Crystal	Symmetry	Case	experimental value	Theory	Remark	Result
3C-germanium carbide	-	-	-	GFN1-xTB (tight binding)	-	incompressibility 159 GPa
Al4MnTe8Zn	C2	(001) plane strained biaxially by +1%	-	GGA-PBEsol	-	d_max from Mn to its first coordination shell 2.681 angstrom; strain component in the direction normal to (001) -0.889 %
ordered Ge0.25Si0.75	Pmn2_1	+1.5% biaxial strain parallel to (001), zero out-of-plane strain	-	GGA-PBEsol	-	effective mass of electrons 0.26 m₀
rock-salt MgS	Fm-3m	-2% biaxial strain in the (001) plane	-	B3LYP	-	calculated direct band gap 5.604 eV
RhSn	P6_3/mmc	-	-	GGA-PBEsol	-	Fermi-level density of states 0.421 states/eV per atom; mean Fermi velocity ⟨v_F⟩ 6.967 10⁵ m/s
BiSbTe4Tl2	C2/m	-	-	PET-MAD-S 1.6 (machine-learned potential)	-	lowest ω_opt(Γ) (< 0 if imaginary) 34.61 cm-1
Pd3Ir3GeSi2	P-6	-	-	MACE-MPA-0 (machine-learned potential)	-	lowest ω_opt(Γ) (< 0 if imaginary) 69.73 cm-1
cinnabar-type HgSe	P3121	+1.5% biaxial strain in the (10-10) plane	-	GGA-PBEsol	-	lowest ω_opt(Γ) (< 0 if imaginary) 23.88 cm-1
ordered AlP0.25As0.75	R3m	(0001) plane strained biaxially by -1.5%	-	PBE0	-	calculated E_g 2.7 eV
CMo2N3Ti2	R3m	lattice parameters set to Zr2Ti2CN3 values	-	GGA-PBEsol	-	D(E) averaged from about 0.2 eV below to about 0.2 eV above E_F 0.498 states/eV per atom
Hg3SSeTe	P3m1	-	-	RPBE	-	enthalpy of formation -0.1 eV per atom
ordered GeTe0.5Se0.5	Pmc2_1	-	-	rVV10	-	lowest ω_opt(Γ) (< 0 if imaginary) 16.67 cm-1
Cd7SSe2Te4	Cm	(001) plane strained biaxially by +0.8%	-	GGA-PBE	-	a 32.64 angstrom; lattice constant b 4.564 angstrom; unit-cell parameter c 6.307 angstrom; ρ 5.360 g/cm³; average nearest-neighbor distance ⟨d_NN⟩ 2.711 angstrom; minimum first-shell coordination distance d_min of S 2.583 angstrom
AlInO3	R32	(10-10) plane strained biaxially by +1%	-	GGA-PBEsol	-	energy difference ΔE with respect to the unstrained lattice 1.874 meV per atom; mean in-plane stress σ_∥ (positive = tensile) 3.140 GPa
β-gallium monosulfide	P6_3/mmc	-	-	MACE-MPA-0+D3(BJ) (machine-learned potential)	-	lowest ω_opt(Γ) (< 0 if imaginary) 24.67 cm-1
rock salt sodium bromide	-	-	band gap = 7.5 eV (rock-salt, approximate)	HSE06 hybrid DFT	-	calculated E_g 5.3 eV
Al3La2O9Y	Cmmm	-	-	GGA-PBEsol	-	effective mass of electrons 0.50 m₀
Ge2MgSb4Sn	Cm	ε_[010] = -3%, uniaxial	-	DFT-LDA	doubtful	energy difference ΔE with respect to the unstrained lattice 8.947 meV per atom
H2ZnO2	-	sheet	-	GGA-PBEsol	-	E_vac − E_CBM 1.5 eV
Br12Cs4Pb3Sn	Im-3m	-	-	MACE-MPA-0 (machine-learned potential)	-	mean atomic volume 43 Å3/atom
γ-gallium monoselenide	R3m	-	-	PET-OMAD-S+D3(BJ) (machine-learned potential)	-	Voigt–Reuss–Hill shear modulus 23.09 GPa; VRH Young's modulus 57.82 GPa; elastic stiffness c11 97.79 GPa; elastic stiffness c12 29.78 GPa; elastic stiffness c13 14.84 GPa; elastic stiffness c33 54.29 GPa
CdMn2ZnS4	Pm	-	-	GGA-PBEsol	not the ground state; doubtful: it includes the strain energy of another functional's geometry	enthalpy of formation -0.5 eV per atom
Bi2Cr2Cu2O9	P2_1/c	-	-	PBE+U	-	enthalpy of formation -1.5 eV per atom
AgPdSiTi	F-43m	-	-	PET-MAD-S 1.6 (machine-learned potential)	without LO-TO splitting	highest optical phonon frequency at Γ 245 cm-1
LaAlO3	Imma	+2% uniaxial strain along [001]	-	MACE-MPA-0+D3(BJ) (machine-learned potential)	-	energy difference ΔE with respect to the unstrained lattice 4.226 meV per atom; longitudinal stress in uniaxial tension (+) or compression (−) 6.155 GPa
CaHfO6PbSn	F-43m	-	-	GGA-PBEsol	-	a 8.132 angstrom; ρ 7.910 g/cm³; average nearest-neighbor distance ⟨d_NN⟩ 2.201 angstrom
Cu2TaZr	Pmma	-	-	PBE+SOC	-	Fermi-level density of states 1.016 states/eV per atom
Ga3In4P3Sb4	Cm	under 1.5 GPa pressure	-	r2SCAN meta-GGA	-	a 18.66 angstrom; lattice constant b 4.273 angstrom; unit-cell parameter c 10.43 angstrom; ρ 5.392 g/cm³; average nearest-neighbor distance ⟨d_NN⟩ 2.526 angstrom; mean bond length between the P site and its 4 nearest neighbours 2.521 angstrom
CaPbRu2O6	I-42m	on the lattice of SrPbRu2O6	-	r2SCAN meta-GGA	-	net magnetization 0.4 μ_B/atom
WZrS4	-	sheet	-	GGA-PBE	-	average nearest-neighbor distance ⟨d_NN⟩ 2.460 angstrom; z_max − z_min of the atomic positions 3.208 angstrom; a 3.340 angstrom; lattice constant b 5.931 angstrom; mean bond length between the Zr site and its 6 nearest neighbours 2.565 angstrom
BaClPSn	R3m	lattice parameters set to PbSnPCl values	-	GGA-PBE	-	calculated direct band gap 0.866 eV
tsumoite (bismuth monotelluride)	-	(0001) plane strained biaxially by +1.6%	unstrained BiTe (P-3m1): volume = 33.94 Å³/atom (diffraction)	PBE+D3(BJ)	-	mean atomic volume 34 Å3/atom